Crystal	Space group	Case	Method	Remark	Result	measured
TiAl	P2/m, No. 10	-	DFT (PBEsol)	-	lattice parameter along the a axis 4.560 angstrom; b lattice parameter 3.074 angstrom; unit-cell parameter c 7.088 angstrom; crystal density 3.911 g/cm^3; average nearest-neighbor distance 2.710 angstrom; interaxial angle β in the conventional cell 106.4 deg	TiAl (γ, P4/mmm): density = 3.83 g/cm³
BaMg₂Bi₂	P-3m1, No. 164	-	DFT-LDA	-	lattice parameter along the a axis 4.812 angstrom; unit-cell parameter c 8.105 angstrom; crystal density 6.169 g/cm^3; average nearest-neighbor distance 3.042 angstrom; minimum first-shell distance around Bi 2.928 angstrom; longest center-to-vertex distance in the Bi coordination polyhedron 2.930 angstrom	a = 4.86, c = 8.22 Å (diffraction), density = 5.95 g/cm³ (Al2CaSi2 type, X-ray density)
MnSe	P6₃/mmc, No. 194	-	DFT (PBEsol)	not the ground state	lattice parameter along the a axis 3.762 angstrom; unit-cell parameter c 5.669 angstrom; crystal density 6.400 g/cm^3; average nearest-neighbor distance 2.594 angstrom; minimum first-shell distance around Se 2.594 angstrom; longest center-to-vertex distance in the Se coordination polyhedron 2.594 angstrom	a = 3.87, c = 6.3 Å (NiAs type, powder, 4.2 K, neutron diffraction); MnSe (Fm-3m): density = 5.55 g/cm³ (288 K)
LiLaW₂O₈	I-4, No. 82	biaxially strained by -2% in the (001) plane	DFT (PBEsol)	-	lattice parameter along the a axis 5.191 angstrom; unit-cell parameter c 11.43 angstrom; crystal density 6.917 g/cm^3; average nearest-neighbor distance 1.904 angstrom; minimum first-shell distance around W 1.798 angstrom; longest center-to-vertex distance in the W coordination polyhedron 1.800 angstrom	-